Calculations on the (100) surface of Mg2Cd3S3Se2 in Imm2 (8.3 Å film) with hybrid DFT (HSE06) yield a calculated smallest direct gap of 2.781 eV.

Calculations on the (11-20) surface of CsTiO6I in P312 (5.2 Å film) with DFT (PBEsol) yield a calculated smallest direct gap of 2.103 eV.

Calculations on TaIrZn2 in F-43m with r²SCAN+SOC yield a calculated smallest direct gap of 1.099 eV.

Experiment gives bulk Rb2ZrCl4Br2 (alloy, Fm-3m) an optical gap of 3.78 eV (optical band gap). With hybrid DFT (HSE06), we obtain for a Rb2ZrCl4Br2(010) slab in C2/m, monoclinic (slab thickness = 3.6 Å) a calculated smallest direct gap of 4.607 eV.

Calculations on a Rb2NiBr4Cl2(101) slab in I4/mmm, tetragonal (slab thickness = 11.6 Å) with DFT (r2SCAN) yield a calculated smallest direct gap of 0.416 eV.

With mTASK, we obtain for a LaBiO2Se(010) slab in P21/m, monoclinic (slab thickness = 8.1 Å) a calculated smallest direct gap of 3.480 eV.

With HSE03, we obtain for thiodithiazyl dichloride in P21, monoclinic a calculated smallest direct gap of 2.719 eV and a hole mass (harmonic mean over directions) of 2.101 m_e.

Calculations on Cs2PtF4Cl2 in I4/mmm, tetragonal with MGGAC yield a calculated smallest direct gap of 3.068 eV.

With hybrid DFT (HSE06), we obtain for an In2Al3P3Sb2(11-20) slab in R3m, rhombohedral (slab thickness = 8.3 Å) a calculated smallest direct gap of 1.840 eV.

With DFT (PBEsol), we obtain for silver aluminum oxide in Pna21, orthorhombic a calculated smallest direct gap of 0.958 eV.

Calculations on a (110)-cut slab of Tl5BiTe4 (thickness t ≈ 9 Å (ordered-cell indices)) with hybrid DFT (HSE06) yield a calculated smallest direct gap of 1.306 eV.

Calculations on a K2CdSbH(010) slab in P21/m, monoclinic (slab thickness = 9.6 Å) with AM05 yield a calculated smallest direct gap of 1.559 eV.